[r²SCAN] VAuGa₂ (P4/mmm): V/N = 15.2 Å³ per atom
[GGA-PBEsol] PdAuIn₂ (P-3m1): V/N = 20.8 Å³ per atom
[HSE] Fe₂CoB₂ (P2/m): V/N = 9.1 Å³ per atom
[LDA] CoBi (P6₃/mmc): V/N = 17.4 Å³ per atom
[MACE-MPA-0 (machine-learned potential)] Ta3V (Cmcm): V/N = 17.1 Å³ per atom
[PET-OMat-S (machine-learned potential)] scheelite-type BaWO4 (I41/a), +2% biaxial strain in the (001) plane: V/N = 18.0 Å³ per atom
[r2SCAN+D3(BJ)] VIr₂Zn (P4/mmm), at 2 GPa: V/N = 13.4 Å³ per atom
[GGA-PBEsol] Ti₆O (P-31m): V/N = 14.8 Å³ per atom [expt.: volume 15.43 Å³/atom (diffraction)]
[r²SCAN] NbPtIr₄ (F-43m): V/N = 15.7 Å³ per atom
[AM05] Co3PtSi8 (Pm-3m): V/N = 13.2 Å³ per atom
[HSE] BaAg₂SiSeS₃ (Cm): V/N = 24.1 Å³ per atom
[r2SCAN-L] PbPtO4 (I41md): V/N = 12.7 Å³ per atom
[r²SCAN] AgBi₃S₆ (P-1), -0.8% uniaxial strain along [010]: V/N = 24.8 Å³ per atom
[r²SCAN] YZnIn₅ (P4/mmm): V/N = 24.3 Å³ per atom
[PET-OMat-S (machine-learned potential)] Hf₂ZnN (C2/m): V/N = 15.6 Å³ per atom
[rMS-RPBEl] CdTi₂C (R3m): V/N = 15.1 Å³ per atom
[GGA-PBEsol] Y₃ZnAl₃Si₂ (P-62m): V/N = 19.1 Å³ per atom
[PET-MAD-S 1.6 (machine-learned potential)] CuPO₄ (I-4): V/N = 12.0 Å³ per atom
[r2SCAN+rVV10] Rh5Au (P4/mmm): V/N = 14.2 Å³ per atom
[HISS] HfNi2Ga (Immm): V/N = 13.6 Å³ per atom [expt.: HfNi2Ga (Fm-3m): volume 13.81 Å³/atom (diffraction)]
[MS1] Al₄N₃P (P3m1): V/N = 12.6 Å³ per atom
[PET-OMat-S (machine-learned potential)] sodium ozonide (P2₁), -0.5% uniaxial strain along [001]: V/N = 14.1 Å³ per atom [expt.: unstrained NaO3 (Imm2): volume 13.33 Å³/atom (diffraction)]
[HSE] Ag₂In₂SeS₃ (C2), +1.5% biaxial strain in the (001) plane: V/N = 25.9 Å³ per atom
[HSE] CrGe2 (P6222): V/N = 13.4 Å³ per atom
[GGA-PBEsol] Sr3Ti2SnO9 (P-3m1), -1.2% uniaxial strain along [11-20]: V/N = 12.2 Å³ per atom
[MS-PBEl] MgZn2SeTe2 (P3m1), +2.4% uniaxial strain along [0001]: V/N = 28.9 Å³ per atom
[LDA] Sn2Ge5Si (P3m1): V/N = 24.2 Å³ per atom
[MACE-MPA-0 (machine-learned potential)] LaCu2Zn2B (P4/mmm): V/N = 16.1 Å³ per atom
[HSE] Ta₂NiPdAl₂ (C2/m): V/N = 14.6 Å³ per atom
[r2SCAN+D3(BJ)] LaIBr2 (Cmc21): V/N = 34.7 Å³ per atom
[optB88-vdW] SrNi₂Si₂ (I4/mmm), -3.6% biaxial strain in the (001) plane: V/N = 16.5 Å³ per atom
[SevenNet-l3i5 (machine-learned potential)] CsK2BiF6 (R3): V/N = 22.2 Å³ per atom